DFT results

Pt$_{3}$Zn$_{3}$AlIn in Amm2 by MACE-MPA-0 (machine-learned potential) => formation energy -0.45 eV/atom
Hg$_{3}$Li in P6$_{3}$/mmc by DFT (LDA) (remark: doubtful: it relaxed to a cell whose proportions differ from the given one's by over 8%) => theoretical band gap 0.00 eV [experiment: band gap 0 eV (DO_19, a metal, no gap)]
K$_{2}$Pb$_{2}$PSb in P3m1 by rev-vdW-DF2 (remark: without LO-TO splitting) => highest zone-center phonon 232 cm-1
A15 V$_{3}$Pb, +1.6% [111] uniaxial strain by SCAN => density of states within about 0.2 eV of the Fermi level 1.146 states/eV per atom
AgCl in P6$_{3}$mc by DFT-PBEsol => theoretical smallest direct gap 1.026 eV [experiment: AgCl (phase not stated): smallest direct gap 5.46 eV (4.2 K, exciton peak plus binding energy, optical absorption)]
NaHgP in P4/nmm by DFT-PBEsol => density 6.412 g/cm³, mean distance to the nearest neighbour 2.785 Å, lattice constant a 4.335 Å, lattice constant c 7.015 Å, mean distance from the Hg site to its 4 nearest neighbours 2.724 Å
LaYO$_{3}$ in P2$_{1}$/m by DFT-PBE => volume 15.2 Å³/atom
ordered Ga$_{0.5}$Al$_{0.5}$Sb in Cm, +2.4% [100] uniaxial strain by DFT-PBEsol (remark: doubtful) => electron effective mass 0.04 m_e
Ta$_{2}$NbN$_{3}$ in P-6, (10-10)-plane biaxial strain: +1% by revTPSS (remark: doubtful: the average over energy may be far from the value at the Fermi level itself, and can even change the other way) => density of states within about 0.2 eV of the Fermi level 0.106 states/eV per atom
FeAl in Pm-3m by DFT-PBEsol => density of states within about 0.2 eV of the Fermi level 1.075 states/eV per atom, mean Fermi velocity 3.248 10⁵ m/s, spin polarisation near the Fermi level -72.15 %, largest spin moment on one atom 0.689 μB, Drude plasma energy (mean over directions) 5.906 eV, resistivity times mean free path, ρλ (mean over directions) 5.949 10⁻¹⁶ Ω m² [experiment: ordered moment 0 μB (for Fe)]
WMoS$_{2}$Se$_{2}$, 2D sheet, under an in-plane biaxial strain of +3.2% by DFT-HSE06 (remark: doubtful) => ionization potential 5.69 eV
Mg$_{5}$ZnO$_{6}$ in C2/m by SevenNet-0 (machine-learned potential) => volume 9.7 Å³/atom